Calculated properties

r2SCAN gives Bi₃Se₃O (No. 176) (remark: doubtful) a density of states within about 0.4 eV of the Fermi energy of 0.290 states/eV per atom.

MACE-MPA-0 (machine-learned potential) predicts that L12 TiAl3 (Pm-3m) has an enthalpy of formation of -0.4 eV/atom. In experiments on TiAl3 (γ, I4/mmm), the formation enthalpy is -142.3 kJ/mol.

r2SCAN predicts that Ti₂GaSi (No. 194) has a calculated bandgap of 0.0 eV.

PBEsol gives ordered Ga₀.₅Al₀.₅P₀.₅Sb₀.₅ (No. 156) a volume of 25 Å3/atom.

PET-MAD-S 1.6 (machine-learned potential) predicts that H-type lanthanum pyrosilicate (No. 2) has a volume of 13 Å3/atom. In experiments on La2Si2O7 (P-1), the volume is 13.17 Å³/atom (diffraction).

HSE06 gives CsHS (cesium bisulfide) (No. 11) (keeping the CsHSe lattice) a calculated bandgap of 4.0 eV.

PBEsol gives In4AlP4Sb (R3m) (-0.5% uniaxial strain along [0001]) a volume of 26 Å3/atom.

r2SCAN+D3(BJ) predicts that InGaS₃ (No. 36) has a distance from indium to the furthest atom in its first coordination sphere of 2.676 Å.

PBEsol gives RhAl₂Cu₂ (No. 83) (biaxially strained by -0.5% in the (001) plane) a volume of 13 Å3/atom.

r2SCAN predicts that NaScTe2 (P63/mmc) has an elastic stiffness coefficient c33 of 61.89 GPa, an elastic stiffness coefficient c44 of 9.51 GPa, a Voigt-Reuss-Hill Poisson ratio ν_VRH of 0.297, a longitudinal wave velocity of the polycrystalline aggregate of 3.561 km/s, a S-wave velocity of the polycrystalline material of 1.914 km/s and a Debye temperature from elastic constants of 206.1 K.

HSE06 gives Ti₂Nb₂CrN₅ (No. 166) (R-3m ordering, 29% unlike pairs) a net spin moment of 0.2 μ_B/atom.

HSE06+D3(BJ) gives C₁₂H₄I₄O₂S₄ (No. 2) (at p = 1.5 GPa) a volume of 15 Å3/atom. Experiment gives C12H4I4O2S4 (P-1) at ambient pressure a volume of 17.76 Å³/atom (300 K, diffraction).